Hf₄SnB₄S (P6̄m2, no. 187) by r2SCAN → calculated electronic band gap 0.0 eV
Rb₂KCl₃ (P3̄m1, no. 164) by PBE → ΔHf -2.0 eV/atom
Sc(HF2)F2 (C2/m) by r2SCAN → mass density 2.22 g/cm³, cohesion energy 5.01 eV/atom
LiFeRuO₄ (Imma, no. 74), double counting: following, kelvin: 600 by PBEsol+DMFT at 600 K → proportion of states on the magnetic ions at that gap's poorer edge 63 %
Cu2ZnCl4 (I-42m) by r2SCAN+rVV10 → ΔHf -0.9 eV/atom
Cs₂HgPb (Cmcm, no. 63) by r2SCAN → calculated electronic band gap 0.6 eV
Y₂PtTl (P2₁/m, no. 11) by r2SCAN → ΔHf -0.9 eV/atom
ZrSiS (P4/nmm, no. 129) by r2SCAN+rVV10 → cell volume per atom 17 Å3/atom [observed: volume = 16.86 Å³/atom (diffraction)]
Li₃WO₃F₃ (I4/mmm, no. 139) by r2SCAN+rVV10 → mass density 5.37 g/cm³, decomposition energy ΔEd (compound minus competing phases) 51 meV/atom, cohesion energy 5.25 eV/atom
Hf6Ga2CN (Fm-3m) by r2SCAN → mass density 12.03 g/cm³, cohesion energy 6.31 eV/atom, DOS at EF 0.63 per eV per atom
LaRh2Ge2 (I4/mmm) by r2SCAN → bulk modulus 125 GPa
CaPbF₆ (Fm3̄m, no. 225) by r2SCAN → mass density 3.74 g/cm³, cohesion energy 4.17 eV/atom
Mg2ZrI6 (P3m1), gap: HSE06, wavelength: 589, thickness: 500 by HSE06 (with PBE's spin-orbit coupling added) → calculated lowest direct gap minus fundamental gap (SOC included) 0.00 eV
Ba3TaVO8 (P-3) by r2SCAN → cell volume per atom 16 Å3/atom
YZr₃C₃N (P4/mmm, no. 123) by r2SCAN → ΔHf -1.2 eV/atom
KSnBr₃ (R3c, no. 161) by r2SCAN+rVV10 → mass density 3.64 g/cm³, decomposition energy ΔEd (compound minus competing phases) 37 meV/atom, cohesion energy 3.04 eV/atom
CsRh₃PbTe₂ (R3̄m, no. 166) by r2SCAN → mass density 6.78 g/cm³, cohesion energy 3.76 eV/atom, DOS at EF 0.68 per eV per atom
Rb₂FeF₅ (P4/mmm, no. 123) by r2SCAN → mass density 3.50 g/cm³, cohesion energy 4.21 eV/atom
LaEuAlO₄ (I4mm, no. 107) by r2SCAN → shear modulus μ 90 GPa, Young's modulus of elasticity 229 GPa
NaLiS (P4/nmm) by r2SCAN+rVV10 → mass density 1.99 g/cm³, decomposition energy ΔEd (compound minus competing phases) -16 meV/atom, cohesion energy 3.35 eV/atom
SiN2 (Pa-3) by r2SCAN → cell volume per atom 7 Å3/atom
SrCrF4 (Cmc21) by r2SCAN+rVV10 → calculated smallest direct gap 1.75 eV
ordered LiIn₀.₅Al₀.₅S₂ (Pc, no. 7) by r2SCAN → cell volume per atom 21 Å3/atom
Rb2TlAsI6 (Fm-3m) by r2SCAN → magnetic moment 0.0 μ_B/atom
full-Heusler Co₂HfSn by PBE → ΔHf -0.4 eV/atom
ruarsite (RuAsS) by HSE06 → calculated smallest direct gap 1.95 eV
CaPdPb (P6̄2m, no. 189) by r2SCAN → bulk modulus 65 GPa
murdochite-type Ni₆MnO₈ by r2SCAN+U → mass density 6.14 g/cm³
MoTe2 (P-6m2) by r2SCAN+D4 → ΔHf -0.3 eV/atom [observed: MoTe2 (P21/m): formation enthalpy = -84 kJ/mol (powder, 298.15 K, quoted from O'Hare and Hope)]
TlWSbO6 (Ima2), temperature: 1200 by PET-MAD → mean CLTE, 300 K to 1200 K (MD, universal potential) 4.9 ppm/°C
VWC₂ (P3m1, no. 156) by r2SCAN (remark: the magnetic order is undecided) → magnetic moment 0.0 μ_B/atom
D022 Mn₃Ge by r2SCAN → cell volume per atom 13 Å3/atom